ordered Si$_{0.5}$Ge$_{0.5}$ (R$\bar{3}$m), ε$_{biax}$ = +2% in the (0001) plane, all other strains zero by SevenNet-l3i5 (machine-learned potential) (remark: without LO-TO splitting) → highest zone-center phonon 433 cm-1 [experimental value: Si0.5Ge0.5 (diamond-type random alloy, Fd-3m): highest zone-centre phonon = 490 cm⁻¹ (film, 300 K, Raman scattering)]
sodium lanthanum titanate (NaLaTi$_2$O$_6$) (I$\bar{4}$2m) by LDA → calculated band gap 2.00 eV
zinc-blende CdS (F-43m) by LDA → hole mass (harmonic mean over directions) 0.228 m_e [experimental value: CdS (P63mc): hole mass = 0.8 m_e (300 K)]
Al (Fm-3m) by PBE → volume 16.5 Å³/atom [experimental value: volume = 16.60 Å³/atom (diffraction)]
FeCo$_2$Si (Fm$\bar{3}$m), +1% isotropic strain within the (001) plane by PW91 → magnetic moment 1.29 μB/atom [experimental value: unstrained FeCo2Si (L2_1, Fm-3m): saturation moment per atom = 1.5 μB (ordered bulk samples)]
W$_2$CoCu (P4/mmm) by WC → calculated band gap 0.00 eV
ordered Sn$_{0.25}$Ge$_{0.5}$Si$_{0.25}$O$_2$ (Cmm2), ε$_{biax}$ = +2% in the (001) plane, all other strains zero by HSE06@PBE → calculated band gap 2.82 eV
rhombohedral antimony by PBEsol → volume 29.9 Å³/atom [experimental value: volume = 30.21 Å³/atom (299 K, diffraction)]
iron(II) titanate (FeTiO$_3$) (R3c) by PBEsol → density 5.040 g/cm³, mean distance to the nearest neighbour 1.926 Å, lattice constant a 5.016 Å, lattice constant c 13.76 Å, mean distance from the Fe site to its 6 nearest neighbours 2.048 Å [experimental value: density = 4.9 g/cm³ (wangdaodeite (LiNbO3 type)), a = 5.123, c = 13.76 Å (powder diffraction)]
VSi$_5$C$_6$ (P$\bar{4}$m2), uniaxial strain ε = +2.25% along [001] by PBEsol → density of states within about 0.4 eV of the Fermi level 0.216 states/eV per atom, energy relative to the unstrained cell 4.430 meV/atom, uniaxial stress, positive in tension 6.366 GPa
Rh2O3 (R-3c), -0.8% biaxial strain in the (0001) plane by SevenNet-0+D3(BJ) (machine-learned potential) → lowest optical phonon at the zone centre (negative if imaginary) 106.5 cm⁻¹
Zr$_6$TaNi$_6$B$_8$ (P6/m) by PBE → formation energy -0.66 eV/atom
W$_5$Mo$_2$ (Fmmm), +3% isotropic strain within the (001) plane by EAM (force field) → energy relative to the unstrained cell 42.69 meV/atom, mean in-plane stress, positive in tension 13.56 GPa
ordered AlAs$_{0.25}$Sb$_{0.75}$ (Cm), +0.75% isotropic strain within the (010) plane by PBEsol → longest distance from Al to its first shell of neighbours 2.712 Å, strain normal to the (010) plane -0.474 %
In$_2$GaN$_3$ (P$\bar{3}$m1), +2.25% isotropic strain within the (10$\bar{1}$0) plane by LDA → energy relative to the unstrained cell 11.62 meV/atom, mean in-plane stress, positive in tension 7.314 GPa
LiZnP (F-43m) by vdW-DF-C09 (remark: without LO-TO splitting) → highest zone-center phonon 383 cm-1 [experimental value: highest zone-centre phonon = 363 cm⁻¹ (Raman scattering)]
BaSrZr2O6 (P4/mmm) by HSE06@PBE → calculated smallest direct gap 5.444 eV
LiCuVF$_6$ (P321) by r2SCAN → magnetic moment 0.11 μB/atom
ordered Na$_{0.5}$Li$_{1.5}$CO$_3$ (C2/m), P = 12 GPa by PBE → hole mass (harmonic mean over directions) 1.958 m_e
Ba2MnFeO6 (P4/mmm), +1% biaxial strain in the (001) plane by PBEsol → density of states within about 0.2 eV of the Fermi level 0.306 states/eV per atom, spin polarisation near the Fermi level 53.22 %, largest spin moment on one atom 2.688 μB, mean in-plane stress, positive in tension 2.809 GPa
AuAsP$_2$O$_7$ (C2) by MACE-MPA-0 (machine-learned potential) (remark: without LO-TO splitting) → highest zone-center phonon 1133 cm-1
KAlGeO4 (P31c), on the lattice of KAlSiO4 by rSCAN → electron effective mass 0.48 m_e
BiSbS$_3$, 2D form, biaxially strained in plane by +6% by PBEsol+D3(BJ) (remark: doubtful: the gap is so narrow that the bands may be inverted) → hole mass (harmonic mean over directions) 1.177 m_e
anatase titanium dioxide (I4$_1$/amd), initial symmetry C2/c by PBEsol (remark: without LO-TO splitting) → highest zone-center phonon 621 cm-1 [experimental value: highest zone-centre phonon = 639 cm⁻¹ (anatase, powder, Raman)]
TiMoS2Te2 (P-6m2), +0.75% biaxial strain in the (0001) plane by LDA → density of states within about 0.2 eV of the Fermi level 0.646 states/eV per atom, largest spin moment on one atom 0.000 μB, spin polarisation near the Fermi level 11.05 %
ordered W$_{0.5}$Mo$_{0.5}$S$_{1.75}$Se$_{0.25}$ (P3m1), ε$_{biax}$ = +2% in the (0001) plane, all other strains zero by PBEsol → calculated band gap 0.23 eV
KLaTi$_2$O$_6$ (Fm$\bar{3}$m) by r2SCAN → lattice constant a 7.803 Å, density 5.170 g/cm³, mean distance to the nearest neighbour 2.112 Å
fcc cobalt by PW91 → density of states within about 0.2 eV of the Fermi level 1.128 states/eV per atom, mean Fermi velocity 3.794 10⁵ m/s, spin polarisation near the Fermi level -73.67 %, largest spin moment on one atom 1.670 μB [experimental value: Co (cubic close-packed (fcc), nanocrystalline, Fm-3m): ordered moment = 1.8 μB (film, 21.6 nm, for Co, 300 K, SQUID magnetometry)]
potassium metaarsenate (KAsO$_3$) (Fd$\bar{3}$m) by PBE (remark: doubtful) → density of states within about 0.4 eV of the Fermi level 0.049 states/eV per atom
ordered AlAs$_{0.5}$P$_{0.5}$ (P3m1) by HSE06@PBE → calculated smallest direct gap 2.858 eV
ordered In$_{0.125}$Ga$_{0.625}$Sc$_{0.25}$N (P$\bar{4}$2m) by r²SCAN+rVV10 → volume 12.5 Å³/atom
VNI, 2D form, same cell size and shape as TaNI by LDA → work function 5.86 eV